Simulation summary

Compound	Symmetry	System	Method	Mean atomic volume [Å³ per atom]	measured
Ba4Au2SbP	P2/m	-	PBEsol	36.3	-
rhombohedral Ba2CoB2O6	R-3m, No. 166	-	r2SCAN	12.4	-
hexagonal W3Co2Al3	P-62m, No. 189	+1.2% biaxial strain parallel to (11-20)	HISS	14.1	-
orthorhombic indium(I) bromide (InBr)	Cmcm, No. 63	-3% biaxial strain parallel to (010)	PBEsol	29.0	unstrained InBr (Cmcm): volume = 32.67 Å³/atom (diffraction)